formula	symmetry	case	theory	volume [Å³ per atom]	measured
monoclinic Ti2BiSbAs2	Cm	-	PET-MAD-S 1.6 (machine-learned potential)	20.3	-
cubic InN	-	uniaxial strain ∥ [111]: -2.4%	DFT (LDA)	15.0	unstrained InN (P63mc): volume 15.39 Å³/atom (diffraction)
cubic Rb3TeF	Pm-3m	-	r2SCAN+D4	33.4	-
monoclinic MgCdZnTe2Se	C2	-	DFT (PBEsol)	29.5	-
tetragonal Cs3VO4	I-42m	-	DFT (r2SCAN)	25.7	-
orthorhombic Ti2ZrC3	Immm	-	HISS	10.9	-
Pt3Au6ZnHg2	Cmm2	-	GAM	18.3	-
tetradymite-type Sb2SeTe2	R-3m	-	HSE06+D3(BJ)	28.7	volume 30.32 Å³/atom (302 K, diffraction)
tetragonal SrCuTeF	P4/nmm	uniaxial strain ∥ [100]: -2.4%	CHGNet 0.3.0 (machine-learned potential)	21.5	-
tetragonal AlBN2	P-4m2	uniaxial strain ∥ [100]: -1.5%	DFT (r2SCAN)	7.9	-
Ga2NSb	Pmc21	-1.2% uniaxial strain along [100]	PET-OMat-S (machine-learned potential)	19.2	-
tetragonal Mg2AgGaS4	I-42m	-	DFT (r2SCAN)	22.1	-
tetragonal W5Fe	P4/mmm	-	DFT (r2SCAN)	15.3	-
Ag7Sn	Fm-3m	+1% biaxial strain in the (111) plane	DFT (r2SCAN)	18.2	-
orthorhombic TiTeS2	Pmn21	-	DFT (LDA)	20.0	-
trigonal ordered ZnS0.5Te0.5	P3m1	-	Stillinger-Weber (force field)	24.1	-